First-principles data

TiPd2 (Fmmm)
functional: r²SCAN
average volume per atom: 15.2 Å3/atom

Ta1 W4 (R-3m, no. 166), biaxial ε∥ = +2%, (11-20) plane
functional: HSE
average volume per atom: 16.5 Å3/atom

As1 Bi3 Mg2 (C2, no. 5)
functional: HSEsol+SOC
average volume per atom: 29.5 Å3/atom

Mo2 Pt1 Ti3 (P4/mmm, no. 123)
functional: EAM (force field)
average volume per atom: 16.4 Å3/atom

Al1 Hf4 N4 (I4/m, no. 87), under 8 GPa pressure
functional: r²SCAN
average volume per atom: 11.8 Å3/atom

Ru1 Sn1 (Pm-3m, no. 221)
functional: PET-OMAD-S (machine-learned potential)
average volume per atom: 16.3 Å3/atom

Co1 Sb1 Zn1 (F-43m, no. 216)
functional: LDA
average volume per atom: 15.9 Å3/atom

antiperovskite Ca3SnO, biaxial ε∥ = +1.5%, (110) plane
functional: r2SCAN0
average volume per atom: 22.8 Å3/atom
lab value: unstrained Ca3SnO (Pm-3m): volume = 22.59 Å³/atom (diffraction)

Cd3 Hg1 Te6 Zn2 (Cm, no. 8)
functional: HSE
average volume per atom: 33.1 Å3/atom

Al3 Ga2 Hf1 (P-4m2, no. 115)
functional: HSE
average volume per atom: 18.0 Å3/atom

Cr1 Ta5 (C2/m, no. 12), +1% axial strain in the [001] direction
functional: HSEsol
average volume per atom: 16.7 Å3/atom

ScPS4 (P-1)
functional: r2SCAN+D3(BJ)
average volume per atom: 21.8 Å3/atom

Al1 B3 Ga1 N5 (R3m, no. 160), under 5 GPa pressure
functional: r²SCAN
average volume per atom: 7.7 Å3/atom

CrB-type scandium monosilicide (Cmcm, no. 63)
functional: CHGNet 0.3.0 (machine-learned potential)
average volume per atom: 18.3 Å3/atom

Ca3 Ge1 S8 Sr3 (R-3m, no. 166)
functional: GGA-PBEsol
average volume per atom: 25.1 Å3/atom

Cr1 Ni8 V1 (P4/m, no. 83), biaxial ε∥ = +1.2%, (001) plane
functional: HSE
average volume per atom: 10.7 Å3/atom

Ge1 Ti1 (P4/mmm, no. 123)
functional: HSE
average volume per atom: 15.5 Å3/atom

Au2 Ba1 Ga2 (I4/mmm, no. 139), +1.5% axial strain in the [001] direction
functional: GGA-PBEsol
average volume per atom: 22.5 Å3/atom

L21 TaCo2Al
functional: GGA-PBEsol
average volume per atom: 12.8 Å3/atom

Cu1 S1 Se1 Tl1 (I212121, no. 24)
functional: PET-MAD-S 1.6 (machine-learned potential)
average volume per atom: 23.8 Å3/atom

CaCd3 (Pm-3m)
functional: GGA-PBEsol
average volume per atom: 23.7 Å3/atom

Ru3 Zr5 (P4/mmm, no. 123)
functional: r2SCAN+SOC
average volume per atom: 18.6 Å3/atom

cadmoselite (cadmium selenide)
functional: optB86b-vdW
average volume per atom: 29.1 Å3/atom
lab value: volume = 28.05 Å³/atom (diffraction)

Ba2BiNbO6 (R-3), +2% biaxial strain in the (0001) plane
functional: MS1
average volume per atom: 16.2 Å3/atom